Calculated properties

In experiments on unstrained KSrCO3F (P-6m2), the volume is 16.07 Å³/atom (293 K, diffraction). PET-OMat-S+D3(BJ) (machine-learned potential) gives hexagonal KSrCO3F (space group P-6m2) (biaxially strained by -1% in the (0001) plane) a volume of 16 Å³ per atom.
PET-MAD-S 1.6 (machine-learned potential) predicts that rhombohedral ordered PbSe0.5Te0.5 (space group R-3m) (biaxially strained by +1% in the (0001) plane) (remark: without LO-TO splitting) has a highest zone-center phonon of 120 cm⁻¹.
GGA-PBEsol gives monoclinic ordered VSe0.5S0.5 (space group C2/m) (uniaxial [010] strain of -2.25%) a volume of 14 Å³ per atom.
Experimentally, InN (F-43m) has a highest zone-centre phonon of 457 cm⁻¹ (film, Raman scattering). GGA-PBE gives rock-salt InN (space group Fm-3m) (remark: without LO-TO splitting) a highest zone-center phonon of 251 cm⁻¹.
GGA-PBE gives tetragonal ordered In0.5Ga0.25Al0.25N (space group I-4) a calculated band gap of 0.9 eV.
GFN1-xTB (tight binding) predicts that orthorhombic ordered W0.75Mo0.25Se2 (space group Pmm2) has a volume of 19 Å³ per atom.
GGA-PBE predicts that CuPt-ordered InP0.5As0.5 (space group R3m) (biaxially strained by +1% in the (0001) plane) has a lowest optical phonon at the zone centre (negative if imaginary) of 46.23 cm⁻¹.
GGA-PBE gives rhombohedral Pb3HgMgTe5 (space group R3m) (uniaxial [0001] strain of +2.4%) a lattice constant a of 4.473 Å, a lattice constant c of 56.53 Å, a density of 7.550 g/cm³, a mean distance to the nearest neighbour of 3.148 Å, a shortest distance from Pb to its first shell of neighbours of 3.241 Å and a longest distance from Pb to its first shell of neighbours of 3.320 Å.
GGA-PBEsol gives hexagonal NbSiC2 (space group P63mc) (P3m1 site ordering, fraction of unlike pairs = 50%) a density of states within about 0.4 eV of the Fermi level of 0.403 states/eV per atom and an energy relative to the P3m1 order with 25% unlike pairs of 96.33 meV/atom.
GGA-PBE gives tetragonal CaFe2S4 (space group I41/amd) (under an applied pressure of 9 GPa) a lattice constant a of 6.108 Å, a lattice constant c of 11.73 Å, a density of 4.250 g/cm³, a mean distance to the nearest neighbour of 2.324 Å, a shortest distance from S to its first shell of neighbours of 2.279 Å and a longest distance from S to its first shell of neighbours of 2.286 Å.
PW91 gives MgGeN2 (space group P3m1) a volume of 13 Å³ per atom.
MACE-MPA-0 (machine-learned potential) predicts that tetragonal Pb3SnNb2O9 (space group P4/mmm) has a formation energy of -1.9 eV per atom.
GGA-PBEsol predicts that a 2D sheet of ScTeCl (uniaxial strain ε_yy = +3.6%, y in-plane and ⊥ shortest lattice vector) (remark: without LO-TO splitting) has a highest zone-center phonon of 454 cm⁻¹.
Experimentally, unstrained CuInSe2 (chalcopyrite, I-42d) has a band gap of 1.04 eV (single crystal, 300 K, spectroscopic ellipsometry). HSE predicts that CuInSe2 (space group P-4m2) (+1% biaxial strain in the (001) plane) (remark: doubtful: the pseudopotential, basis or grid may have caused an error) has a calculated band gap of 0.0 eV.
GGA-PBEsol gives tetragonal Al2Au (space group I4/mcm) ((110) in-plane biaxial strain of +2.25%, no out-of-plane cell relaxation) a density of states within about 0.2 eV of the Fermi level of 0.370 states/eV per atom, an energy relative to the unstrained cell of 12.55 meV/atom and a mean in-plane stress, positive in tension of 4.715 GPa.
GGA-PBE predicts that monoclinic Fe2PtNi (space group P2/m) (biaxially strained by -0.75% in the (001) plane) has a volume of 13 Å³ per atom.